Calculated properties

compound, space group, case, experiment, method, computed smallest direct gap [eV]
Hf2SnCaO6, Amm2, -, -, mBJ, 3.996
Ti2SrBaO6, Fm-3m, (001) plane strained biaxially by -2.4%, "Ti2SrBaO6 (alloy, Pm-3m): smallest direct gap 3.96 eV (film, optical transmittance)", PBE, 1.791